Q: What does AM05 give for CuLaO2 [#194]?
A: The calculated Eg (direct) is 2.456 eV.

Q: What does PBE0-1/3 give for LiLuNiPb [F-43m] (+1.5% biaxial strain in the (001) plane, other dimensions held)?
A: The calculated Eg (direct) is 1.440 eV.

Task: estimate the HSE06@PBE result for TlBa2PCl2 [#187].
Answer: calculated Eg (direct) 1.279 eV

Q: What does PBEsol0 give for Zn5CdSe4Te2 [#157]?
A: The calculated Eg (direct) is 2.335 eV.

Q: What does r2SCAN give for HgRb2Cs2Sb2 [#166] (using the Cs2K2HgSb2 cell parameters)?
A: The calculated Eg (direct) is 1.229 eV.

Task: estimate the evGW0@r2SCAN result for Bi2Se2Te [R3m].
Answer: calculated Eg (direct) 0.729 eV
Experimentally, Bi2Se2Te (alloy, R-3m) has a band gap of 0.25 eV (ARPES at 10-80 K).

Task: estimate the mBEEF result for Hg4PbMg2Te7 [#160] (remark: doubtful: the gap is so narrow that the bands may be crossed or inverted).
Answer: calculated Eg (direct) 0.105 eV

Task: estimate the LAK result for Zn2CdMgS4 [#160] (under biaxial strain of +0.75% in the (0001) plane).
Answer: calculated Eg (direct) 2.572 eV

Task: estimate the r2SCAN0 result for LiCuZnHfS4 [P222] (-2% uniaxial strain along [010]).
Answer: calculated Eg (direct) 3.574 eV

Task: estimate the SCAN+rVV10 result for Cu2Cs3Cl3IBr [#119].
Answer: calculated Eg (direct) 1.650 eV

Q: What does HSE06+D3(BJ) give for C18H12P4 [#2]?
A: The calculated Eg (direct) is 1.252 eV.

Task: estimate the HSE12 result for ZnSr2PAs [#36] (under 4 GPa).
Answer: calculated Eg (direct) 1.689 eV and median photon energy of the optical transitions 4.713 eV

Q: What does HSE06 give for CsCuF6 [R-3] (on the lattice of CsAuF6)?
A: The calculated Eg (direct) is 2.921 eV and the harmonic mean of the directional hole effective masses is 7.379 m₀.

Q: What does PBEsol give for AgBGe4N4 [#215]?
A: The calculated Eg (direct) is 1.779 eV.

Task: estimate the HSE06 result for Sn2Pb4Se5Te [#156] (under 2 GPa).
Answer: calculated Eg (direct) 0.354 eV

Task: estimate the HSEsol result for Ga2Zn3CdAg2S8 [#1] (uniaxial strain ε = -3% along [010]).
Answer: calculated Eg (direct) 2.508 eV

Q: What does r2SCAN0 give for B6NP4As [#156] (under 10 GPa)?
A: The calculated Eg (direct) is 2.006 eV.

Q: What does PBEsol give for Ag2AlInO4 [P2/m]?
A: The calculated Eg (direct) is 0.909 eV.

Q: What does HSE06 give for NbLaBa2O6 [#12]?
A: The calculated Eg (direct) is 4.753 eV.

Q: What does vdW-DF2 give for KNbO3 [P4mm] (+5.4% shear strain between [110] and [001])?
A: The calculated Eg (direct) is 2.889 eV.

Q: What does HSE06+D3 give for HgF [I4/mmm]?
A: The calculated Eg (direct) is 3.670 eV and the harmonic mean of the directional hole effective masses is 2.726 m₀.

Task: estimate the LDA result for GeSn2S4Se2 [#12].
Answer: calculated Eg (direct) 0.763 eV

Task: estimate the mBEEF result for silicon(IV) sulfide [#12].
Answer: calculated Eg (direct) 1.499 eV

Task: estimate the DD-r2SCANH result for carbon bisulfide [#60].
Answer: calculated Eg (direct) 5.667 eV